Compound; Space group; Case; experiment; Theory; Result
Hf3NbSe8; C2/m; -; -; PET-MAD-S 1.6 (machine-learned potential); lowest optical phonon at the zone centre (negative if imaginary) 33.15 cm⁻¹
ferric orthophosphate-II; -; +2% biaxial strain in the (001) plane; FePO4 (Pnma): ordered moment 4.15 μB (for Fe, at 2 K, by neutron diffraction, on a powder); DFT-PBE; "largest spin moment on one atom 3.983 μB; energy relative to the unstrained cell 6.014 meV/atom; mean in-plane stress, positive in tension 4.504 GPa"
BaTiO3; C2221; +0.8% biaxial strain in the (001) plane; unstrained BaTiO3 (perovskite, P4mm): density 6 g/cm³ (approximate); DFT-PBEsol; "lattice constant a 5.755 Å; lattice constant b 9.929 Å; lattice constant c 13.85 Å; density 5.872 g/cm³; mean distance to the nearest neighbour 2.082 Å; shortest distance from Ba to its first shell of neighbours 2.767 Å"
Sc2Se3; Pnma; -1% biaxial strain in the (100) plane; -; PET-OMat-S (machine-learned potential); "energy relative to the unstrained cell 1.645 meV/atom; mean in-plane stress, positive in tension -1.252 GPa"